We ran PET-OMAD-S (machine-learned potential) on AlAu₂BSe₄ in I4̄ and found that its lowest zone-centre optic mode frequency (negative when imaginary) is -25.57 1/cm.

When 1T-tin diselenide is calculated with rVV10, the lowest zone-centre optic mode frequency (negative when imaginary) is 117.8 1/cm and the κL perpendicular to c at 300 K is 5.249 W/m·K. Measurements on it find a thermal conductivity of 6.9 W/(m K) (single crystal, in the basal plane, 300 K, laser flash).

We ran rVV10 on arsenolamprite (arsenic) and found that its V/N is 24.7 Å³/atom. In the lab, As (Cmce) shows a volume of 22.13 Å³/atom (diffraction).

We ran r²SCAN on Pb₃SiGe₄ in Amm2 and found that its V/N is 29.0 Å³/atom.

We ran r²SCAN on face-centered cubic platinum (uniaxial strain ∥ [001]: +2%) and found that its DOS within ~0.2 eV of EF is 1.750 states/eV per atom, its Fermi velocity averaged over the Fermi surface is 4.333 10⁵ m/s, its Drude ħω_p (rms average over x, y and z) is 8.883 eV, its free-carrier plasma energy in the ab plane is 8.880 eV, its Drude plasma energy ħω_p along the c axis is 8.888 eV and its orientationally averaged ρλ figure of merit is 3.642 10⁻¹⁶ Ω m². As measured, unstrained Pt (Fm-3m) has a plasma energy of 5.1 eV and a plasma energy of 6.6 eV (300 K, infrared Drude fit). As measured, unstrained Pt (fcc, Fm-3m) has a plasma energy of 5.15 eV (optical).

When LiS8 in P-1 (at 1.5 GPa) is calculated with r2SCAN+D3(BJ) (remark: without LO-TO splitting), the ω_max(Γ) is 721 1/cm.

We ran GGA-PBEsol on half-Heusler lithium zinc antimonide and found that its calculated Eg^dir is 0.792 eV.

When orthorhombic silicon disulfide (uniaxial strain ∥ [100]: -3%) is calculated with r2SCAN+D3(BJ), the V/N is 24.1 Å³/atom. Experiment gives unstrained SiS2 (Ibam) a volume of 24.96 Å³/atom (diffraction).

When VW₃GeSi₇ in P4mm is calculated with PET-MAD-S 1.6 (machine-learned potential), the V/N is 13.3 Å³/atom.

When Al₂CdSeTe₃ in P1 (uniaxially strained by +3% along [010], zero transverse strain) is calculated with DD-RSH-CAM, the calculated Eg^dir is 2.637 eV.

We ran AM05 on ferroelectric sodium nitrite (at a pressure of 2.5 GPa) and found that its calculated Eg^dir is 2.447 eV. When NaNO2 (Imm2) at ambient pressure is measured, the optical gap is 3.22 eV (77 K, optical absorption onset).

We ran AM05 on Cd₈SSe₇ in P3m1 and found that its calculated band gap is 0.60 eV.

When Mn₂HgCdTe₄ in P3m1 is calculated with PET-OMat-S (machine-learned potential) (remark: not the ground state), the C44 is 10.62 GPa, the Voigt-Reuss-Hill Poisson ratio ν_VRH is 0.348, the longitudinal sound velocity vl (polycrystalline) is 2.995 km s⁻¹, the polycrystalline transverse sound velocity is 1.445 km s⁻¹ and the elastic Debye temperature θD is 148.8 K.

We ran rev-vdW-DF2 on LiCsSe in P4/nmm and found that its V/N is 28.6 Å³/atom.

We ran HSE on Hg₄Pb₂Se₃S₃ in P1 (under biaxial strain of +3% in the (001) plane) and found that its calculated band gap is 1.93 eV.

We ran PET-MAD-S 1.6 (machine-learned potential) on MoWTaAg in Pmmm and found that its E_f is 0.39 eV per atom.

We ran vdW-DF on PoSe₂ in C2/m and found that its calculated band gap is 0.56 eV.

We ran LDA on HgZn₂Te₃ in I2₁2₁2₁ and found that its V/N is 26.4 Å³/atom.

We ran TPSS on Mg3BN3 in P4/mmm and found that its V/N is 10.8 Å³/atom. Measurements on Mg3BN3 (P63/mmc) find a volume of 12.46 Å³/atom (diffraction).

We ran GGA-PBEsol on Sr2TiO4 in Pbam (remark: without LO-TO splitting) and found that its ω_max(Γ) is 657 1/cm. In experiments on Sr2TiO4 (I4/mmm), the highest zone-centre phonon is 578 cm⁻¹ (powder, Raman).

We ran DD-PBE0 on LaTiTaO6 in P-31c (+0.5% biaxial strain in the (0001) plane) and found that its calculated band gap is 5.70 eV.

When Cu₁₀PtCo in C2/m is calculated with LDA, the calculated band gap is 0.00 eV.

We ran GGA-PBEsol on Ba4N2HBr in R-3m (-0.75% biaxial strain in the (0001) plane) and found that its E_strain is 0.707 meV atom⁻¹ and its average in-plane stress (tensile positive) is -0.596 GPa.

When Nb₃Se₂Te₄ in P3m1 (at a pressure of 2 GPa) is calculated with LDA, the DOS within ~0.2 eV of EF is 0.963 states/eV per atom.